Calculated properties

Crystal & Space group & System & Method & Remark & Result & experiment \\
\hline
Cs2CdTe2 & Ibam & temperature: 300 & Boltzmann equation in PET-MAD, on a structure that the potential relaxed and DFT didn't & - & share of the lattice thermal conductivity that is tunnelling between modes at 300 K by the Boltzmann equation in a learned potential 13.68 %; share of the heat-carrying phonons' scattering that is by four-phonon collisions at 300 K by the Boltzmann equation in a learned potential 13.1 %; free path beyond which half of the heat is carried at 300 K by the Boltzmann equation in a learned potential 11.3 nm; lattice thermal conductivity along a at 300 K by the Boltzmann equation in a learned potential 0.47 W/(m K); lattice thermal conductivity along b at 300 K by the Boltzmann equation in a learned potential 0.34 W/(m K); lattice thermal conductivity along c at 300 K by the Boltzmann equation in a learned potential 0.72 W/(m K) & - \\
LuCuZnAs2 & Pnma & - & HSE06 hybrid DFT & - & calculated band gap 0.36 eV & - \\
YScTe2Se2 & P-1 & temperature: 300 & Boltzmann equation in PET-MAD, on a structure that the potential relaxed and DFT didn't & - & share of the lattice thermal conductivity that is tunnelling between modes at 300 K by the Boltzmann equation in a learned potential 22.97 %; share of the heat-carrying phonons' scattering that is by four-phonon collisions at 300 K by the Boltzmann equation in a learned potential 7.5 %; free path beyond which half of the heat is carried at 300 K by the Boltzmann equation in a learned potential 15.0 nm; lattice thermal conductivity along a at 300 K by the Boltzmann equation in a learned potential 1.01 W/(m K); lattice thermal conductivity along b at 300 K by the Boltzmann equation in a learned potential 1.18 W/(m K); lattice thermal conductivity along c at 300 K by the Boltzmann equation in a learned potential 1.17 W/(m K) & - \\
In2Ga2GeSiAs3P & Cm & - & r2SCAN+rVV10 & - & net magnetic moment 0.00 μB per atom & - \\
TlGaAl2As4 & P-421m & - & r2SCAN+rVV10 & - & calculated band gap 0.76 eV & - \\
monoclinic Gd2O3 & - & - & r2SCAN meta-GGA & - & volume 14.5 Å³ per atom & Gd2O3 (Ia-3): volume = 15.70 Å³/atom (diffraction) \\
PbGe2I6 & R-3 & - & r2SCAN+rVV10 & - & shear modulus 9 GPa; Young's modulus 23 GPa & - \\
ReAsSe & Pmn21 & - & r2SCAN+rVV10 & - & volume 17.7 Å³ per atom & - \\
KNbO2 & P63/mmc & temperature: 300 & r2SCAN meta-GGA & - & lattice thermal conductivity in its best direction at 300 K by the Boltzmann equation in r2SCAN 35.86 W/(m K); mean lattice thermal conductivity with one isotope of each element at 300 K by the Boltzmann equation in r2SCAN 27.73 W/(m K); share of the heat-carrying phonons' scattering that is by four-phonon collisions at 300 K by the Boltzmann equation in r2SCAN 10.0 %; free path beyond which half of the heat is carried at 300 K by the Boltzmann equation in r2SCAN 30.1 nm; lattice thermal conductivity along a at 300 K by the Boltzmann equation in r2SCAN 35.86 W/(m K); lattice thermal conductivity along b at 300 K by the Boltzmann equation in r2SCAN 35.86 W/(m K) & - \\
CuPtTe2 & P-3m1 & - & r2SCAN meta-GGA & - & formation energy -0.14 eV per atom & - \\
pyrite-type PbO2 & Pa-3 & - & r2SCAN meta-GGA & - & formation energy -0.93 eV per atom & PbO2 (tetragonal, P42/mnm): formation enthalpy = -277.4 kJ/mol (298 K) \\
Mg15NiO16 & P4/mmm & - & r2SCAN+U & - & largest atomic moment 1.66 μB; magnetisation 0.00 T; lead of parallel spins over the best other order -84 meV per magnetic atom & - \\
MgNiMnF6 & P-421m & temperature: 300 & r2SCAN+U & - & share of the heat-carrying phonons' scattering that is by four-phonon collisions at 300 K by the Boltzmann equation in r2SCAN+U 10.7 %; free path beyond which half of the heat is carried at 300 K by the Boltzmann equation in r2SCAN+U 27.4 nm & - \\
ScGa2Ge (101) surface & P4/mmm & - & r2SCAN meta-GGA & - & work function 4.16 eV & - \\
CsBa5Ta3Nb3O18 & Pmm2 & - & r2SCAN meta-GGA & - & formation energy -3.07 eV per atom & - \\
Ba3P & P-31m & - & r2SCAN+rVV10 & - & net magnetic moment 0.00 μB per atom & - \\
CoMoN2 & P63/mmc & double counting: following, bands: r2scan, kelvin: 600 & r2SCAN+DMFT at 600 K, paramagnetic, with an assumed rate for phonons & with mostly assumed scattering & resistivity at 600 K by DMFT 111 μΩ cm; Seebeck coefficient at 600 K by DMFT 0.0 μV/K & - \\
CsKPdC2 & P41212 & - & DFT (PBEsol) & - & formation energy 0.08 eV per atom & - \\
α-GeS & - & - & r2SCAN+D4 & - & bulk modulus 30 GPa & bulk modulus = 40.7 GPa (alpha-SnS type) \\
ZnIn4Bi2 & I4/mmm & - & r2SCAN meta-GGA & - & net magnetic moment 0.00 μB per atom & - \\
PoO2 & P63/mmc & - & r2SCAN meta-GGA & - & density 4.37 g/cm³; energy above competing phases 414 meV/atom; cohesive energy 3.26 eV/atom; states at Fermi level 0.01 per eV per atom & PoO2 (Fm-3m): density = 8.9 g/cm³ \\
Ti3TeO8 & P2/c & - & HSE06 hybrid DFT & - & calculated band gap 3.29 eV & - \\
CdMnO3 (100) surface & Pnma & - & r2SCAN+U & - & surface energy 1.21 J/m² & - \\
ZnGa2SnN4 & Pc & - & r2SCANh & - & formation energy -0.38 eV per atom & - \\